HSE06 hybrid DFT run on Ag2CdSeSiTe3 (Cm) finished: computed Eg (direct) = 1.08 eV
r2SCAN meta-GGA run on Y2CuGe4 (P-1) finished: net spin moment = 0.0 μ_B/atom
HSE06 hybrid DFT run on Al2GaN3 (Cmc21) finished: computed Eg (direct) = 4.78 eV; vs expt.: Al2GaN3 (alloy, P63mc): band gap 4.87 eV (film, optical transmittance and reflectance)
AFQMC on cohesion (against r2SCAN+rVV10) run on chalcopyrite ZnSiP2 (I-42d) finished: AFQMC correction to E_coh = -0.11 eV atom⁻¹
HSE06 hybrid DFT run on YInSe3 (R3m) finished: computed Eg (direct) = 1.49 eV
r2SCAN+rVV10 run on AgSb2F12 (P-1) finished: computed Eg = 1.1 eV
r2SCAN meta-GGA run on FeGaSi (Fddd) finished: maximum magnetic moment on an individual atom = 1.50 μ_B, Js = 0.41 T, magnitude of the spin polarization at the Fermi level = 34 %, energy by which FM order is favored over the best competing order = 9 meV per magnetic atom
r2SCAN meta-GGA run on Fe3LiNi12 (Im-3m) finished: shear elastic modulus = 99 GPa, modulus of elasticity in tension = 254 GPa
r2SCAN+rVV10 run on CdGe2O5 (P-1) finished: computed Eg = 2.5 eV
r2SCAN meta-GGA run on Ta2Ga5 (P4/mbm) finished: net spin moment = 0.0 μ_B/atom
diffusion Monte Carlo on cohesion (with LDA's fixed nodes) run on MgSb2Te4 (R-3m) finished: E_coh (DMC) = 2.78 eV atom⁻¹
HSE06 hybrid DFT run on ordered CdSe0.75S0.25 (P-43m) finished: computed Eg (direct) = 1.64 eV, computed E_gap with SO coupling = 1.52 eV
AFQMC on cohesion (with the RPA's size correction) run on cubic barium stannate (Pm-3m) finished: atomisation energy per atom calculated with AFQMC = 5.22 eV atom⁻¹, fraction of the cohesive energy due to electron correlation = 41.3 %
DFT-LDA run on Mg2NCl (R-3m), compare: mixture finished: V0 (LDA) = 13.35 A^3/atom, formation energy in the local density approximation = -1.435 eV atom⁻¹
r2SCAN+rVV10 run on BeFeTe2 (P-4m2), (101) surface plane (remark: may be polar) finished: surface energy γ = 0.6 J m⁻²
r2SCAN meta-GGA run on monoclinic Co2NiSe4 finished: shear elastic modulus = 47 GPa, modulus of elasticity in tension = 117 GPa